We ran DFT-PBE on rock-salt thallium bromide (Fm-3m) (uniaxial [001] strain of +2.4%, laterally clamped) (remark: without LO-TO splitting) and found that its top optical phonon is 45 cm-1. In the lab, unstrained TlBr (Pm-3m) shows a zone-centre TO phonon of 43 cm⁻¹ (table mostly at 300 K).

We ran PET-OMat-S (machine-learned potential) on orthorhombic FeCoPdNi (Pmmm) (remark: without LO-TO splitting) and found that its top optical phonon is 255 cm-1.

We ran rSCAN on tetragonal InBP₂ (P-4m2) (remark: without LO-TO splitting) and found that its top optical phonon is 646 cm-1.

When trigonal ZrS₂ (zirconium disulfide) (P-3m1) (at the lattice parameters of TiS₂) is calculated with PBE+D3(BJ) (remark: without LO-TO splitting), the top optical phonon is 383 cm-1. In experiments on unstrained ZrS2 (1T trigonal (phase I), P-3m1), the highest zone-centre phonon is 332.7 cm⁻¹ (powder, Raman scattering).

We ran SevenNet-l3i5 (machine-learned potential) on alpha-lithium oxide (biaxially strained by +3.6% in the (001) plane) (remark: without LO-TO splitting) and found that its top optical phonon is 504 cm-1. In experiments on unstrained Li2O (antifluorite, Fm-3m), the highest zone-centre phonon is 520 cm⁻¹ (powder, Raman spectroscopy).

We ran DFT-PBEsol on wurtzite aluminum nitride (P6₃mc) (biaxially strained by +2.4% in the (11-20) plane) (remark: without LO-TO splitting) and found that its top optical phonon is 685 cm-1. Measurements on AlN (F-43m) find a highest zone-centre phonon of 646 cm⁻¹ (film, infrared spectroscopic ellipsometry).

We ran DFT-PBEsol on orthorhombic ordered Ta₀.₅Nb₀.₅P (Imm2) (biaxially strained by +1% in the (001) plane) (remark: without LO-TO splitting) and found that its top optical phonon is 398 cm-1.

We ran DFT-PBEsol on ZrO2 (P42/nmc) (at 3 GPa) (remark: without LO-TO splitting) and found that its top optical phonon is 655 cm-1. Experimentally, ZrO2 (tetragonal, P42/nmc) at ambient pressure has a highest zone-centre phonon of 648 cm⁻¹ (powder, Raman spectroscopy).

When D022 titanium trialuminide is calculated with DFT (r2SCAN) (remark: without LO-TO splitting), the top optical phonon is 362 cm-1.

When tetragonal SrPbZr₂O₆ (I-42m) is calculated with SevenNet-l3i5 (machine-learned potential) (remark: without LO-TO splitting), the top optical phonon is 768 cm-1.

When a 2D sheet of MoTe₂ (molybdenum ditelluride) is calculated with DFT-PBE (remark: without LO-TO splitting), the top optical phonon is 286 cm-1.

When FePt2Co (Pmmm) is calculated with DFT-PBEsol (remark: without LO-TO splitting), the top optical phonon is 238 cm-1.

We ran DFT (r2SCAN) on cubic Au₂NiAg (F-43m) (remark: without LO-TO splitting) and found that its top optical phonon is 165 cm-1.

We ran PBE+D3(BJ) on rhombohedral PbHgSeTe (R3m) (remark: without LO-TO splitting) and found that its top optical phonon is 167 cm-1.

When a 2D sheet of BN (boron nitride) (uniaxial Δa/a_0 = +1.2%, with a the shortest lattice vector) is calculated with PET-MAD-S 1.6 (machine-learned potential) (remark: without LO-TO splitting), the top optical phonon is 1217 cm-1.

We ran DFT-PBEsol on L10 TiGa (remark: without LO-TO splitting) and found that its top optical phonon is 269 cm-1.

We ran SevenNet-0 (machine-learned potential) on Zn2SeTe (Pmn21) (remark: without LO-TO splitting) and found that its top optical phonon is 182 cm-1.

When zinc-blende AlP (F-43m) (-1.5% uniaxial strain along [110]) is calculated with PET-OMat-S (machine-learned potential) (remark: without LO-TO splitting), the top optical phonon is 433 cm-1. When unstrained AlP (F-43m) is measured, the zone-centre TO phonon is 54.6 meV (300 K).

When monoclinic ScAlGa₂N₄ (Pm) is calculated with PET-OMat-S (machine-learned potential) (remark: without LO-TO splitting), the top optical phonon is 686 cm-1.

We ran PBE+D3(BJ) on trigonal Mo₂SSe₂Te (P3m1) (biaxially strained by -1.6% in the (0001) plane) (remark: without LO-TO splitting) and found that its top optical phonon is 431 cm-1.

We ran GFN1-xTB (tight binding) on monoclinic ordered Ge₀.₁Si₀.₉ (Cm) (remark: without LO-TO splitting) and found that its top optical phonon is 443 cm-1.

When cesium tin(IV) iodide double perovskite (uniaxially strained by +2% along [001]) is calculated with DFT-PBEsol (remark: without LO-TO splitting), the top optical phonon is 158 cm-1.

When rutile tin dioxide (uniaxially strained by -1.5% along [001]) is calculated with MACE-MPA-0 (machine-learned potential) (remark: without LO-TO splitting), the top optical phonon is 709 cm-1. Measurements on unstrained SnO2 (rutile, P42/mnm) find a highest zone-centre phonon of 776 cm⁻¹ (single crystal, B2g, Raman).

We ran DFT (r2SCAN) on orthorhombic YAg (Cmcm) (remark: without LO-TO splitting) and found that its top optical phonon is 147 cm-1.